DFT results

1. SrCo2Ga2 (space group Fddd): r2SCAN + SOC orbital moment μ<sub>L</sub> of Co for spins parallel to the a axis 0.048 μB, Co orbital moment for magnetization along the b axis 0.059 μB
2. AgClO4·H2O (space group Pbca): r2SCAN+rVV10 atomic volume 11.1 Å3/atom [experiment: volume = 11.98 Å³/atom (diffraction)]
3. YAlTiO<sub>5</sub> (space group Pbam, No. 55): r2SCAN C<sub>44</sub> 95.4 GPa, C<sub>55</sub> 92.4 GPa, C<sub>66</sub> 96.2 GPa
4. Sc<sub>6</sub>SnSe<sub>3</sub>S<sub>2</sub> (space group C2/m, No. 12): r2SCAN ⟨V<sub>Bader</sub>⟩(Sc) 11.5 Å3, ⟨V<sub>Bader</sub>⟩(Sn) 33.9 Å3, ⟨V<sub>Bader</sub>⟩(Se) 29.8 Å3, ⟨V<sub>Bader</sub>⟩(S) 26.0 Å3